Computed values

1. Pb₅Ge₂Si₅ in Pmm2: MS2 (remark: doubtful: it includes the strain energy of another functional's geometry) formation energy from the elements 0.43 eV atom⁻¹
2. ScYLu₂O₆ in R32: DFT-PBEsol formation energy from the elements -3.53 eV atom⁻¹
3. TlNbSi₂ in P6₃mc: PET-MAD-S 1.6 (machine-learned potential) formation energy from the elements 0.31 eV atom⁻¹
4. Co3GeSnS2 in R-3m: DFT (LDA) computed energy gap 0.00 eV
5. CsRbLu₂Se₄ in P1̄, P-1 order: PBE+D3(BJ) (remark: doubtful: it includes the strain energy of another functional's geometry) ΔE relative to the C2/m configuration 0.545 meV atom⁻¹
6. Ge₃Si₃N₈ in P6̄, -2.25% biaxial strain in the (0001) plane: mBJ electron effective mass m* 0.41 m₀
7. Sr₂ZnReO₆ in Fm3̄m: WC magnetization M 0.10 Bohr magnetons per atom
8. RhRuZn2 in Fm-3m: DFT-PBEsol minimum optical phonon frequency ω_min at the Γ point (imaginary modes negative) 143.3 cm⁻¹
9. PtNi₃Si₄ in Pm, +1% biaxial strain in the (001) plane: MACE-MPA-0 (machine-learned potential) strain-induced change in total energy 1.840 meV atom⁻¹, average in-plane stress (σxx + σyy)/2 (tensile > 0) 2.246 GPa
10. LaAl3C3 in P63/mmc: DFT-PBEsol atomic volume 13.3 A^3/atom
11. β-manganese dioxide in P4₂/mnm, +4.5% shear strain between [100] and [001]: DFT-PBEsol magnetization M 0.00 Bohr magnetons per atom
12. V₂PBr in Amm2: PET-OMat-S (machine-learned potential) (remark: doubtful) formation energy from the elements -0.39 eV atom⁻¹
13. palladium monosilicide (PdSi) in F4̄3m: DFT-PBE formation energy from the elements -0.03 eV atom⁻¹; vs measured: PdSi (Pnma): formation enthalpy = -57.7 kJ/mol, or -0.299 eV/atom (298 K)
14. In₂GaAlO₆ in Cm: DFT-PBEsol electron effective mass m* 0.23 m₀
15. hexagonal copper(II) sulfide, +2.4% uniaxial strain along [0001]: MACE-MPA-0 (machine-learned potential) strain-induced change in total energy 4.545 meV atom⁻¹, tension-positive uniaxial stress 3.433 GPa
16. tantalum nitride (TaN) in I4₁md, -2% biaxial strain in the (001) plane: DFT-r2SCAN (remark: doubtful) strain-induced change in total energy 25.25 meV atom⁻¹
17. B2 iron monoaluminide, +2.4% biaxial strain in the (001) plane: DFT-PBEsol magnetization M 0.36 Bohr magnetons per atom
18. Ga₅AlP₅As in Cm, -0.5% biaxial strain in the (001) plane: DFT (LDA) computed smallest valence-to-conduction band gap at the same k-point 0.888 eV
19. Fe₂CoPt in Pmmm: DFT-PBEsol density 12.47 g/cm^3, mean NN distance 2.498 Å, lattice parameter a 2.638 Å, cell length b 3.520 Å, cell length c 5.246 Å, average distance from the Pt site to its 8 nearest neighbors 2.610 Å
20. CoCl2 in P-3m1: DFT (LDA) magnetization M 1.00 Bohr magnetons per atom
21. MgSnP2 in P3m1: DFT-PBE (remark: without LO-TO splitting) highest phonon wavenumber at q = 0 (without LO–TO splitting) 374 cm⁻¹
22. CsReSe4 in I41/amd: DFT-HSE06 computed smallest valence-to-conduction band gap at the same k-point 1.182 eV
23. Pt₂Ni₃Cu₅ in C2/m, -3% uniaxial strain along [100]: EAM (force field) strain-induced change in total energy 6.600 meV atom⁻¹, tension-positive uniaxial stress -6.049 GPa
24. Fe₃Co₂Ni in Cmmm, -0.75% biaxial strain in the (010) plane: DFT-PBE atomic volume 11.4 A^3/atom
25. cuprous oxide (Cu₂O) in Pn3̄m: MACE-MPA-0+D3(BJ) (machine-learned potential) atomic volume 12.8 A^3/atom; vs measured: volume = 12.96 Å³/atom (diffraction)
26. P5I2 in R-3m: SCAN DOS within ~0.2 eV of EF 0.308 states/eV per atom
27. Al2PSb in R3m, at 4 GPa: DFT-r2SCAN minimum optical phonon frequency ω_min at the Γ point (imaginary modes negative) 73.24 cm⁻¹
28. VNiSi in F4̄3m: revPBE magnetization M 0.29 Bohr magnetons per atom
29. MnFePtNi in Pmmm: DFT-PBEsol longest center-to-vertex distance in the Ni coordination polyhedron 2.601 Å
30. tungsten ditelluride (WTe₂), free-standing 2D crystal, +1% biaxial strain in its plane: DFT-PBE strain-induced change in total energy 2.553 meV atom⁻¹, mean in-plane stress (σxx + σyy)/2 (negative in compression) 1.061 N/m
31. Ti₄NbN₅ in C2/m, +1% uniaxial strain along [100]: PET-OMAD-S (machine-learned potential) atomic volume 9.6 A^3/atom
32. RuNi in R-3m, +1% biaxial strain in the (0001) plane: optB88-vdW DOS within ~0.2 eV of EF 1.449 states/eV per atom, mean Fermi speed 3.509 10⁵ m/s, strain-induced change in total energy 4.136 meV atom⁻¹, average in-plane stress (σxx + σyy)/2 (tensile > 0) 4.932 GPa